DFT results

IrSb [P6_3/mmc, No. 194], H in an interstitial position
functional: r2SCAN meta-GGA
remark: in a cell of 12 atoms
binding energy E_b of one inserted H atom: -0.73 eV
volume change on inserting one H atom: 6.3 Å^3

Co12Zn3InN3 [R-3m], double counting: fixed, kelvin: 600
functional: r2SCAN+DMFT at 600 K with a fixed double counting, paramagnetic
DMFT gap in the paramagnetic phase: 0.0 eV

In2Te2Se [Cc, No. 9]
functional: r2SCAN+rVV10
modulus of rigidity (G): 13 GPa
E-modulus: 32 GPa

ZnB12C2 [Imma, No. 74], (101)-oriented surface
functional: r2SCAN meta-GGA
ionization energy: 4.85 eV

La3NbO7 [Pnma, No. 62]
functional: an optimally tuned hybrid (PBE-based, with a spin-orbit correction)
theoretical optimally tuned hybrid-functional separation between the lowest direct gap and the fundamental gap: 0.00 eV

Fe3Ni9Zn2P7 [P-6, No. 174]
functional: r2SCAN meta-GGA
largest atomic magnetic moment: 1.79 μ_B
saturation magnetisation μ_0M_s: 0.00 T
spin polarization ratio at the Fermi energy (absolute value): 0.00 %
min(E_non-FM) − E_FM: -54 meV per magnetic atom

Ba2Sr2BiNi8V7O32 [P1]
functional: r2SCAN+U
modulus of rigidity (G): 50 GPa
E-modulus: 128 GPa

pyrochlore Sc2Si2O7 [Fd-3m]
functional: r2SCAN meta-GGA
magnetic moment: 0.00 μ_B/atom

MgZn4Al10O20 [R3m, No. 160]
functional: r2SCAN meta-GGA
magnetic moment: 0.00 μ_B/atom

CaSnO3 [Pnma]
functional: r2SCAN+rVV10
modulus of rigidity (G): 90 GPa
E-modulus: 229 GPa
experiment: shear modulus 89.3 GPa (powder, ultrasonic interferometry)

TaAlSi [Fdd2, No. 43]
functional: r2SCAN meta-GGA
E_f: -0.38 eV per atom

ScTaN2 [P6_3/mmc, No. 194]
functional: r2SCAN meta-GGA
average volume per atom: 10.7 Å³/atom